DFT results

crystal  space group  system  theory  remark  result  experiment
Xe  P63/mmc  -  sX-LDA  -  calculated minimum direct energy gap 6.825 eV  Xe (solid, Fm-3m): band gap 9.3 eV (55 K)
c-BAs  -  +3% strain along [001], no Poisson relaxation  HISS  -  calculated band-gap energy 1.94 eV  unstrained BAs (cubic (zinc blende), F-43m): band gap 1.82 eV (single crystal, 300 K, UV-visible absorption)
TiV2Si6  C222  -  r2SCAN+SOC  -  cell volume per atom 13.0 Å³/atom  -
ordered Cd$_{0.25}$Zn$_{0.75}$Se$_{0.25}$S$_{0.75}$  #38  -  DFT-r2SCAN  -  effective mass of electrons 0.17 m0  -
MgCd$_3$Hg$_2$S$_6$  #156  -  B3LYP  -  wavenumber of the lowest-lying optical phonon at the Brillouin zone centre (negative if imaginary) 23.79 1/cm  -
ZrTiPbN$_2$  #63  -  SevenNet-l3i5 (machine-learned potential)  doubtful: it relaxed to a cell whose proportions differ from the given one's by over 8%  cell volume per atom 16.7 Å³/atom  -
Ca$_3$W$_2$N$_6$  #139  -  DFT-PBEsol  -  elastic modulus C$_{33}$ 211.2 GPa; elastic modulus C$_{44}$ 51.14 GPa; polycrystalline Poisson's ratio ν (Hill average) 0.297; isotropic aggregate V$_P$ 6.140 km s⁻¹; S-wave velocity of the polycrystalline material 3.300 km s⁻¹; Debye temperature from elastic constants 462.9 K  -
LaScRhSi2  I-4m2  -  HSE12s+SOC  -  average DOS within approximately ±0.2 eV of the Fermi level 0.389 states/eV per atom  -
CdInGaSe$_2$Te$_2$  #5  P = 2 GPa  DFT-r2SCAN  -  a 8.419 Å; cell length b 11.27 Å; c-axis lattice parameter 6.041 Å; D$_{calc}$ 5.665 g/cm3; average nearest-neighbor distance ⟨d$_{NN}$⟩ 2.530 Å; shortest In–neighbor distance in the first coordination shell 2.599 Å  -
YSc$_2$AlN$_4$  #166  -  r2SCAN+D3(BJ)-ATM  -  cell volume per atom 11.3 Å³/atom  -
Ta$_8$Pd  #139  -  PET-MAD-S 1.6 (machine-learned potential)  -  incompressibility 158 GPa  -
L12 Mn$_3$Pt  #221  uniaxially strained by +1.2% along [110]  DFT-PBEsol  doubtful  cell volume per atom 12.2 Å³/atom  unstrained Mn3Pt (Pm-3m): volume 14.08 Å³/atom (diffraction)
Cd$_2$Pb$_3$S$_2$Te$_3$  #160  -  DFT (LDA)  without LO-TO splitting  highest Γ-point phonon frequency 275 1/cm  -
ordered Ta$_{2.5}$Nb$_{0.5}$C$_2$  #83  P = 3 GPa  BEEF-vdW  -  cell volume per atom 12.1 Å³/atom  -
SrPtSn$_3$  #42  -  PET-MAD-S 1.6 (machine-learned potential)  -  largest normal-mode wavenumber at the simulation cell's Brillouin-zone center 189.8 1/cm  -
Al$_4$BAs$_5$  #160  -  PET-OMat-S (machine-learned potential)  without LO-TO splitting  highest Γ-point phonon frequency 615 1/cm  -